Crystal & Symmetry & observed & Functional & Remark & E$_f$ [eV/atom] \\
\hline
Mn$_5$FeCo$_4$ & P4/mmm & - & DFT-PBEsol & - & 0.0 \\
Mn$_3$Co$_4$Ga & I4/mmm & - & MACE-MPA-0 (machine-learned potential) & - & -0.1 \\
Sn$_5$Ge$_6$C & P3m1 & - & DFT-r2SCAN & - & 0.4 \\
PbSn$_2$HgTe$_4$ & Cmmm & - & DFT-HSE06 & doubtful: it includes the strain energy of another functional's geometry & -0.3 \\
ZnCu₂GeS₂Te₂ & C2 & - & DFT-r2SCAN & - & -0.4 \\
RuCu$_5$ & P4/mmm & - & DFT-r2SCAN & - & 0.1 \\
HfNb$_3$CN$_2$ & Imm2 & - & DFT-PBEsol & - & -1.1 \\
1T-MnTe$_2$ & - & MnTe2 (Pa-3): formation enthalpy = -125 kJ/mol (at 298 K, from electromotive forces at 300–450 K) & RPA@PBEsol & doubtful: it includes the strain energy of another functional's geometry & -0.3 \\
Zr$_2$Ru$_3$PdSi$_2$Ge & Amm2 & - & BEEF-vdW & - & -0.7 \\
Au$_2$SnBi & P3m1 & - & DFT (LDA) & doubtful: it includes the strain energy of another functional's geometry & -0.1 \\
Ti$_4$Ir$_2$Si$_3$Ge & Immm & - & PET-OMat-S (machine-learned potential) & - & -0.8 \\
α-PbO2-type SnO$_2$ & Pbcn & SnO2 (tetragonal, P42/mnm): formation enthalpy = -580.7 kJ/mol (298 K) & MS-B86bl & - & -1.5 \\
weberite-type La$_3$TaO$_7$ & - & - & SevenNet-l3i5 (machine-learned potential) & - & -3.4 \\
HfSn$_2$WSe$_8$ & P3m1 & - & r²SCAN+rVV10 & - & -0.6 \\
W$_4$CoP & P4/mcc & - & PET-OMat-S (machine-learned potential) & - & 0.0 \\
Ge$_2$Si$_9$C$_5$ & R3m & - & DFT-PBEsol & - & 0.6 \\